Computed values

Compound & Space group & Case & experiment & Functional & Result \\
\hline
AlIn2GaN4 & Cmmm & - & - & SevenNet-0 (machine-learned potential) & E_f -0.07 eV atom⁻¹ \\
CdLi2I4 & Cmmm & - & - & r2SCAN & static dielectric constant κ 15.0 \\
GaCu4Sc & Cmmm & fixed YCu4Ga cell & - & LDA (VWN) & computed E_gap 0.00 eV \\
AlSBr & C2/m & - & - & rev-vdW-DF2 & wavenumber of the lowest-lying optical phonon at the Brillouin zone centre (negative if imaginary) 41.95 cm^-1; direction-averaged lattice contribution to the thermal conductivity at 300 K 3.192 W/mK; κl,avg (300 K, no isotope scattering) 3.219 W/mK \\
SnCd4Se5 & I-4 & +3% biaxial strain in the (001) plane & - & PET-MAD-S 1.6 (machine-learned potential) & mean atomic volume 30.9 Å³/atom \\
Y4S4TeSe & C2/m & - & - & LDA & mean atomic volume 26.9 Å³/atom \\
CsH2P & Cm & - & - & PET-MAD-S 1.6+D3(BJ) (machine-learned potential) & mean atomic volume 21.7 Å³/atom \\
MgAgZn2 & Cmmm & - & - & r2SCAN & mean atomic volume 16.4 Å³/atom \\
BaZnOS & Cmcm & - & optical gap = 3.9 eV (give or take 0.3, at an unstated temperature, by diffuse-reflectance spectroscopy) & r2SCAN & computed E_gap 2.69 eV \\
CsSbO2 & C2/c & - & - & r2SCAN & mean atomic volume 24.1 Å³/atom \\
SiGe7 & P-4m2 & -1% uniaxial deformation along [110] & - & SCAN & computed E_gap 0.31 eV \\
NbW4Mo & C2/m & -3% uniaxial strain along [010] & - & TPSS & computed E_gap 0.00 eV \\
AlInSe2 & Pnma & - & - & PBEsol & mean atomic volume 26.3 Å³/atom \\
SiO2 & Ama2 & - & SiO2 (P3221): volume = 12.56 Å³/atom (diffraction) & r2SCAN & mean atomic volume 15.1 Å³/atom \\
Mg4SnSe2Te3 & R3m & +2% biaxial strain in the (0001) plane, other dimensions held & - & PET-OMat-S (machine-learned potential) & wavenumber of the lowest-lying optical phonon at the Brillouin zone centre (negative if imaginary) 39.58 cm^-1 \\
Cs2TiCl4Br2 & C2/m & on the lattice of Cs2HfCl4Br2 & - & PET-OMAD-S (machine-learned potential) & wavenumber of the lowest-lying optical phonon at the Brillouin zone centre (negative if imaginary) 34.48 cm^-1 \\